KRb₂YI₆ (potassium rubidium yttrium iodide) (space group R-3) was studied in r2SCAN, where its V/N equals 49.2 Å3/atom. Within PBEsol, ZnCd₂SeTe₂ (space group C222) is found to have a V/N of 26.7 Å3/atom. cinnabar (mercury sulfide) (space group P3₂21) was studied in HSE06+D3(BJ), where its V/N equals 23.0 Å3/atom. In experiments on it, the volume is 23.55 Å³/atom (diffraction). intermetallic MgScGa₂ (space group P4/mmm) was studied in PBEsol, where its V/N equals 17.6 Å3/atom. BeZn₂PbTe₄ (beryllium zinc lead telluride) (space group P-42m) was studied in LDA, where its V/N equals 29.5 Å3/atom. Within PET-OMat-S (machine-learned potential), Pd₄La₂CaSrAs₄ (space group C2/m) is found to have a V/N of 23.0 Å3/atom. Within LDA, TiGaSi (titanium gallium silicide) (space group Cmcm) (biaxial ε∥ = -2.4%, (001) plane) is found to have a V/N of 13.9 Å3/atom. Within SOGGA, Ir₂Co₂Sb₄TeSe₃ (space group P1) is found to have a V/N of 18.8 Å3/atom. Cd₄SSeTe₂ (space group R-3m) (under an applied pressure of 1.5 GPa) was studied in PET-MAD-S 1.6 (machine-learned potential), where its V/N equals 24.2 Å3/atom. Cd₄HgSTe₄ (space group R3m) (biaxial ε∥ = -0.8%, (0001) plane) was studied in Stillinger-Weber (force field), where its V/N equals 31.6 Å3/atom. Within rVV10, HfZrSnTe₆ (hafnium zirconium tin telluride) (space group P3m1) is found to have a V/N of 32.3 Å3/atom. CaCs₂Cl₂I₂ (space group I4/mmm) was studied in PBEsol, where its V/N equals 39.3 Å3/atom. lutetium arsenate (space group I4₁/a) was studied in PBEsol, where its V/N equals 11.1 Å3/atom. Experimentally, LuAsO4 (I41/amd) has a volume of 12.53 Å³/atom (diffraction). AgAl4 (space group I4/mmm) was studied in EAM (force field), where its V/N equals 16.6 Å3/atom. Sn₂ZrS₅Se (space group P3m1) was studied in LDA, where its V/N equals 21.8 Å3/atom. Within PBEsol, NaAg₃TiS₄ (sodium silver titanium sulfide) (space group P-43m) is found to have a V/N of 23.2 Å3/atom.